DFT results

Compound; Functional; N(E) within ~0.2 eV of EF [states/eV per atom]; Average Fermi velocity [10⁵ m/s]; Spin polarization ratio near the Fermi energy [%]; Largest local spin magnetic moment μ_spin [Bohr magnetons]; experiment
Heusler ScCo₂Sn; MS2; 0.443; 4.074; 28.34; 0.826; ordered moment = 0.55 μB (for Co, magnetization at 5 K)